Simulation summary

PBEsol run on KLuS2 (R-3m), -1.5% biaxial strain in the (10-10) plane finished: calculated E_gap = 2.00 eV [measured: KLuS2 (R-3m): optical gap 4.03 eV (at room temperature, by photoluminescence excitation, on Eu-doped single-crystalline platelets)]
PBEsol run on InN (F-43m), -1.6% biaxial strain in the (001) plane finished: E(ε) − E(0) = 3.621 meV per atom, mean in-plane stress σ∥ (positive = tensile) = -2.258 GPa
PET-MAD-S 1.6 (machine-learned potential) run on HfSi4C5 (I-4) (remark: without LO-TO splitting) finished: maximum zone-center phonon frequency (no LO-TO splitting) = 824 cm⁻¹
PBE run on Ge2NbSi2Ti3 (Pm), +3% biaxial strain in the (001) plane finished: density of states at the Fermi level = 0.660 states/eV per atom, E(ε) − E(0) = 12.71 meV per atom, mean in-plane stress σ∥ (positive = tensile) = 4.078 GPa
PBEsol run on ordered ZnS0.25Se0.75 (Cm) finished: calculated E_gap = 1.38 eV
GW (G₀W₀@PBE) run on BeO (F-43m) finished: calculated lowest direct bandgap = 10.18 eV [measured: BeO (wurtzite, P63mc): band gap 10.6 eV]
LDA run on Sc2SeTe2, sheet (remark: doubtful) finished: work function φ = 5.28 eV
revTPSS run on Cd5O6Sn (P31m) finished: calculated E_gap = 0.00 eV
GW (G₀W₀@PBE) run on HfPtSi (F-43m), +1% uniaxial strain along [001] finished: calculated E_gap = 1.58 eV
LDA run on BSbO4 (I-4) finished: Hill shear modulus = 21.03 GPa, modulus of elasticity (Hill average) = 53.77 GPa, stiffness matrix element C11 = 83.99 GPa, stiffness matrix element C12 = 1.41 GPa, stiffness matrix element C13 = 35.01 GPa
PET-OMat-S (machine-learned potential) run on Al3In2N6Y (Cm), +1% biaxial strain in the (001) plane, other dimensions held finished: E(ε) − E(0) = 2.772 meV per atom, mean in-plane stress σ∥ (positive = tensile) = 3.235 GPa
LDA run on B20 FeSi, +1% biaxial strain in the (111) plane (remark: doubtful: the gap is so narrow that the bands may be crossed or inverted) finished: calculated E_gap = 0.12 eV [measured: unstrained FeSi (P213): band gap 0.06 eV (electrical transport)]